SiB2CS2 (R3m) was studied in the RPA on formation and cohesion (on r²SCAN's orbitals), where its formation energy by the RPA equals -0.45 eV per atom and its cohesive energy by the RPA equals 5.16 eV per atom. orthorhombic MnSrO2 (Pca2_1) was studied in DFT (r2SCAN), where its net moment equals 0.00 μB per atom. tetragonal ScCaSrO3Cl (P4/nmm) was studied in r²SCAN+rVV10, where its shear modulus equals 52 GPa and its Young's modulus equals 131 GPa. La2MoO6 (P-3) was studied in DFT (r2SCAN), where its calculated band gap equals 2.48 eV. When La2MoO6 (I-42m) is measured, the band gap is 3.65 eV (powder, absorption edge from reflection spectrum).